Computed values

At the DFT (LDA) level, rhombohedral Ga4B3P7 [R3m, rhombohedral] (in the Ga4B3As7 lattice) shows a theoretical lowest direct bandgap of 0.721 eV.
At the DFT-HSE06 level, α-cristobalite silicon dioxide [P41212, tetragonal] shows a theoretical lowest direct bandgap of 7.337 eV. As measured, SiO2 (P42/mnm) has an optical gap of 8.75 eV (single crystal, 290 K, optical absorption threshold).
At the EV93 level, monoclinic cadmium orthosilicate [C2/m, monoclinic] shows a theoretical lowest direct bandgap of 1.238 eV.
At the DFT-HSE06 level, MgBeCd4Se2Te4 [C2] (+2% uniaxial strain along [010]) shows a theoretical lowest direct bandgap of 1.709 eV.
According to PBEsol0, rhombohedral Ba2BiSbO6 [R-3, rhombohedral] has a theoretical lowest direct bandgap of 4.494 eV.
According to HISS, C54 RuAl2 has a theoretical lowest direct bandgap of 1.908 eV.
At the DFT-HSE06 level, tetragonal lithium metaaluminate [I-42d, tetragonal] shows a theoretical lowest direct bandgap of 7.148 eV.
According to DFT (LDA), rhombohedral lithium hydrogen difluoride [R-3m, rhombohedral] has a theoretical lowest direct bandgap of 8.237 eV.
According to vdW-DF-cx, tetragonal NaScSe2 [I-42d, tetragonal] has a theoretical lowest direct bandgap of 2.819 eV.
At the LMBJ level, cubic LiTaIrIn [F-43m, cubic] shows a theoretical lowest direct bandgap of 1.548 eV.
According to evGW0@r2SCAN, trigonal Ga2AlPAs2 [P3m1, trigonal] (+0.75% isotropic strain within the (0001) plane) has a theoretical lowest direct bandgap of 2.154 eV.
According to DD-RSH-CAM, trigonal LaZrNbO6 [P312, trigonal] has a theoretical lowest direct bandgap of 6.687 eV.
According to AM05, cubic strontium metasilicate [Pm-3m, cubic] (-2.4% axial strain in the [110] direction) has a theoretical lowest direct bandgap of 3.647 eV.
At the HSE12+SOC level, rhombohedral yttrium sesquisulfide [R-3, rhombohedral] shows a theoretical lowest direct bandgap of 3.945 eV. Measurements on Y2S3 (monoclinic, P21/m) find a band gap of 2.58 eV.
At the DD-r2SCANH level, tetragonal scheelite BiVO4 [I41/a] (+2% biaxial strain in the (001) plane) shows a theoretical lowest direct bandgap of 3.641 eV.
At the evGW@r2SCAN level, monoclinic AlBN2 [Pc, monoclinic] (+0.5% axial strain in the [001] direction) shows a theoretical lowest direct bandgap of 5.161 eV.